ordered Sn₀.₅Ge₀.₅N (010) [Ima2], 11.5 Å thick layer; GLLB-SC; theoretical smallest direct gap 1.526 eV
ZrWTe₈ [P422]; DFT-PBE; bulk modulus 32 GPa
SnSi₃CGe₃ [R3m], C_Si× center, 32-atom supercell; DFT-PBE; largest shift of a host atom 0.428 Å
orthorhombic perovskite NaMgF₃ (001), 8.0 Å thick layer; PET-OMat-S (machine-learned potential); surface energy 0.63 J/m²
ZrHf₂TiO₈ [Pm]; DFT-PBE; volume 19.8 Å³ per atom
Mg₄P₂Se [P4/mmm], V_P× center, relative to the pure elements, supercell of 28 atoms; PBE+D3(BJ) (remark: doubtful: it includes the strain energy of another functional's geometry); formation energy 0.46 eV
In (001) [I4/mmm], 15.7 Å thick layer; vdW-DF-cx (remark: doubtful: it includes the strain energy of another functional's geometry); surface energy 0.61 J/m²; vs experiment: In (I4/mmm): mean surface energy = 0.63 J/m² (generally measured just below the melting point)
Sc2InY3Al6N12 [P31m]; DFT-PBE; theoretical band gap 1.99 eV
β-BeO, Ga_Be center, 1-in-16 replacement; DFT-r2SCAN; substitution energy 6.56 eV
millerite (NiS) [R3m]; optB86b-vdW; theoretical band gap 0.00 eV; vs experiment: NiS (hexagonal NiAs-type, low-temperature phase, P63/mmc): band gap = 0.15 eV (single crystal, optical reflectivity)
Lu₂Pd₂Pb (100) [P4/mbm], 11.5 Å thick layer; DFT-r2SCAN; mean distance to the nearest neighbour 2.832 Å; distance between the film's outermost nuclei 9.797 Å; shortest distance between two atoms 2.748 Å
TaAl [R-3m], (10-10) surface, 6.8 Å film; DFT-PBEsol; density of states within about 0.2 eV of the Fermi level 0.842 states/eV per atom